Calculated properties

| Compound | Space group | Theory | Mean atomic volume [Å3/atom] | experimental value |
|---|---|---|---|---|
| PdAuSn6Bi2 | P2 | PBEsol | 25.2 | - |
| monoclinic Bi₂Pd | - | PBEsol | 25.1 | volume 24.95 Å³/atom (diffraction) |
| Al2SeS | R3m | CHGNet 0.3.0+D3(BJ) (machine-learned potential) | 21.7 | - |
| Nb2WRuN3 | Imm2 | PBEsol | 11.1 | - |
| GeSc₂SeTe₃ | Imm2 | PET-MAD-S 1.6 (machine-learned potential) | 28.2 | - |
| SnGeSSe₃ | Pm | PET-MAD-S 1.6+D3(BJ) (machine-learned potential) | 23.6 | - |
| SiSe2 | Fdd2 | PBE | 31.6 | SiSe2 (Ibam): volume 28.25 Å³/atom (diffraction) |
| B20 chromium monosilicide | - | PET-OMat-S (machine-learned potential) | 12.1 | volume 12.33 Å³/atom (diffraction) |
| tetragonal γ-lithium aluminate | - | WC | 10.6 | volume 10.52 Å³/atom (diffraction) |
| GeBi₂Te₄ | R-3m | LDA | 31.1 | volume 29.61 Å³/atom (diffraction) |
| Li₃LaCS | P3m1 | PBE | 14.9 | - |
| Mg₄Ni₃ | C2/m | PBEsol | 15.8 | - |
| ZrTiSe₃Te | Pm | r2SCAN+D3(BJ) | 25.1 | - |
| Na3AuO | Pm-3m | PBE | 19.7 | - |
| NaLiSb2Se4 | Cm | PET-OMat-S (machine-learned potential) | 26.2 | - |
| zinc indium telluride | C2 | PBEsol | 32.8 | - |
| LuRuB4 | Pbam | PBE | 9.9 | - |
| C54 titanium digermanide | Fddd | MACE-MPA-0 (machine-learned potential) | 16.0 | volume 15.97 Å³/atom (diffraction) |
| TaNbW₂As₈ | Cm | r²SCAN | 17.6 | - |
| Ga₅AlN₆ | P31m | r²SCAN | 11.3 | - |
| GaAl₅As₆ | Cm | PBE | 23.7 | - |
| SnSi2O6 | C222 | MACE-MPA-0 (machine-learned potential) | 16.5 | - |
| sodium thiophosphate | I-43m | PET-OMat-S+D3(BJ) (machine-learned potential) | 20.1 | Na3PS4 (P-421c): volume 21.44 Å³/atom (300 K, diffraction) |
| NaLiNb2O6 | R3 | AM05 | 11.5 | - |